Calculated properties

Formula; Space group; Method; Remark; Result; expt.
monoclinic BaCoTaO5; C2/c, #15; r2SCAN+U; elastically unstable; D_calc 6.58 g/cc; -
monoclinic C6H12N2O6P2Zn2; P2_1/c, #14; r2SCAN+rVV10 shifted to the HSE06 gap; -; "long-wavelength limit of the optical refractive index n_∞ 1.66; electronic dielectric constant 2.74; refractive index at a wavelength of 589 nm 1.67; long-wavelength birefringence 0.017; double refraction for 589 nm light 0.017; Abbe number V_d 66"; -
orthorhombic YNiAl3; Pnma, #62; r²SCAN; metallic, and in good metals electrons carry most of the heat; "κ_e (Wiedemann–Franz, 300 K) 32 W/(m·K); K/G 1.53; longitudinal wave speed c_L 6.58 km/s; transverse elastic wave velocity v_t 3.89 km/s; average sound speed v_avg 4.31 km/s; θ_D 496 K; minimum lattice thermal conductivity 1.2 W/(m·K)"; -
tetragonal MgMnGaO4; P4_122, #91; r2SCAN+U; -; spacing between the uppermost valence band and the next one of like spin 0.00 eV; -
monoclinic Ba2SrRe2N6; C2/m, #12; r²SCAN; -; "distance to the convex hull 0.0 meV atom⁻¹; E_coh 5.37 eV atom⁻¹; D_calc 6.35 g/cc; formation enthalpy with spin-orbit coupling -0.837 eV atom⁻¹"; -
SrZrSi2O7; C2; r²SCAN; -; energy separation between the two highest valence bands 0.14 eV; -
monoclinic Ti5S2; C2/c, #15; r²SCAN; -; "L* value 80; a* 0.00; CIELAB b* 3; C* 3"; -
Sb4Te3; R-3m; r2SCAN+rVV10; -; "real dielectric function ε_1(633 nm) -7.1; imaginary part of the dielectric function at 633 nm 56"; -
tetragonal Nb5Rh4Ir; P4/mmm, #123; r²SCAN; -; "average Bader charge of Nb 1.07 e; average Bader charge of Rh -1.04 e; average Bader charge of Ir -1.22 e"; -
monoclinic CsCdGaBr4; P2_1/m, #11; r2SCAN+rVV10 shifted to the HSE06 gap; -; "long-wavelength limit of the optical refractive index n_∞ 1.94; electronic dielectric constant 3.75; refractive index at a wavelength of 589 nm 2.01; long-wavelength birefringence 0.065; double refraction for 589 nm light 0.080; Abbe number V_d 18"; -
monoclinic TlBaTaS4; P2_1/m, #11; r2SCAN+rVV10; -; "average Bader charge of Tl 0.68 e; average Bader charge of Ba 1.51 e; average Bader charge of Ta 2.03 e; average Bader charge of S -1.05 e"; -
C46H26Cl6; P-1; r2SCAN+rVV10; -; "m_e* (DOS) 2.4 m₀; N_C (300 K) 9.4e+19 cm^-3; energy separation between the two lowest conduction bands 1.90 eV; effective mass (holes) 0.24 m₀; effective hole mass for density of states calculations 2.8 m₀; 300 K effective density of valence-band states N_V 1.2e+20 cm^-3"; -
trigonal Tl2Bi2SnS6; P-31m, #162; r2SCAN+rVV10; -; cell volume per atom 27.4 Å^3/atom; -
rhombohedral tricalcium tungstate; R-3, #148; HSE06; -; calculated energy band gap 4.90 eV; Ca3WO6 (P21/c): band gap = 3.6 eV (powder, diffuse reflectance)
hexagonal LaCu2Al; P6_3/mmc, #194; r²SCAN; -; "absolute value of eQV_zz/h at the copper nucleus 35.7 MHz; highest ν_NQR(Cu) 17.8 MHz; Al-site V_zz 1.88 ×10²¹ V/m²; quadrupole asymmetry parameter for aluminum 0.00; absolute value of eQV_zz/h at the aluminum nucleus 6.68 MHz; highest ν_NQR(Al) 2.00 MHz"; -
tetragonal Pt5AgAs; P4/mmm, #123; r²SCAN; -; "average Bader charge of Pt -0.17 e; average Bader charge of Ag 0.35 e; average Bader charge of As 0.50 e"; -
orthorhombic MgHg2Te3; Cmc2_1, #36; r2SCAN+rVV10; -; "elastic constant C44 10.8 GPa; elastic constant C55 10.4 GPa; elastic constant C66 11.4 GPa"; -
orthorhombic Sc3NiZn2; Cmmm, #65; r²SCAN; -; "shear modulus 45.8 GPa; Young's modulus 118 GPa; Poisson's ratio (μ) 0.29; D_calc 5.14 g/cc; K 91.4 GPa; universal anisotropy index A^U 0.87"; -
hexagonal Zr4CuInN2; P-6m2, #187; r²SCAN; -; "average atomic basin volume of zirconium from Bader analysis 14.4 Å^3; average atomic basin volume of copper from Bader analysis 21.9 Å^3; average atomic basin volume of indium from Bader analysis 27.3 Å^3; average atomic basin volume of nitrogen from Bader analysis 12.5 Å^3"; -
La2NiSn; Pnma; r²SCAN; -; DOS at E_F with SOC 0.48 per eV per atom; -
orthorhombic Gd3GaO6; Cmc2_1, #36; r²SCAN; -; spacing between the uppermost valence band and the next one of like spin 0.00 eV; -
orthorhombic C6H6MnO6S; Pnma, #62; r2SCAN+rVV10; -; "Mn-site V_zz 1.74 ×10²¹ V/m²; quadrupole asymmetry parameter for manganese 0.65; absolute value of eQV_zz/h at the manganese nucleus 13.9 MHz; highest ν_NQR(Mn) 3.90 MHz; S-site V_zz 15.4 ×10²¹ V/m²; quadrupole asymmetry parameter for sulfur 0.39"; -
monoclinic YBi3Se6; P2_1/m, #11; HSE06; -; calculated energy band gap 1.40 eV; -
Ir2Zn; Cm; r²SCAN; -; "shear modulus 118 GPa; Young's modulus 310 GPa; Poisson's ratio (μ) 0.31; D_calc 17.8 g/cc; K 273 GPa; universal anisotropy index A^U 0.28"; -
orthorhombic Y3Mg2Au3Cd; Amm2, #38; r²SCAN; -; "Y 4d projected DOS at the Fermi level (states/eV per Y atom) 1.15; Au 5d projected DOS at the Fermi level (states/eV per Au atom) 0.060; Cd 4d projected DOS at the Fermi level (states/eV per Cd atom) 0.007"; -
orthorhombic ScPt2Si; Cmcm, #63; r²SCAN; -; E_form -1.21 eV atom⁻¹; -
hexagonal Hf6RuBi2; P-62m, #189; r²SCAN; -; calculated electronic band gap E_g with SOC included 0.00 eV; -
Mn2Fe; Cm; r²SCAN; -; resistivity–mean free path product along the worst axis 59.8 ×10⁻¹⁶ Ω m²; -
monoclinic Sc3MgC; C2/m, #12; r²SCAN; -; "resistivity–mean free path product along the worst axis 42.4 ×10⁻¹⁶ Ω m²; transport spin polarization -29 %"; -
orthorhombic Y10NiSb5; Pmc2_1, #26; r2SCAN+rVV10; -; "per-atom electron population of the occupied Sb(5p) states 3.8; normalized first moment of the occupied Sb 5p projected density of states about E_F -3.17 eV"; -
orthorhombic TbWC2; Pnma, #62; r²SCAN; -; "volume-specific absorption cross-section σ_abs/V of a small sphere in H₂O (400–700 nm) 14 μm²/μm³; volume-specific absorption cross-section σ_abs/V of a small sphere in H₂O (700–1350 nm) 6.7 μm²/μm³"; -
monoclinic Ba3In4Sn2; C2/m, #12; r²SCAN; -; "elastic constant C11 56.4 GPa; elastic constant C12 23.5 GPa; elastic constant C13 13.5 GPa; elastic constant C22 80.2 GPa; elastic constant C23 18.9 GPa; elastic constant C33 73.3 GPa"; -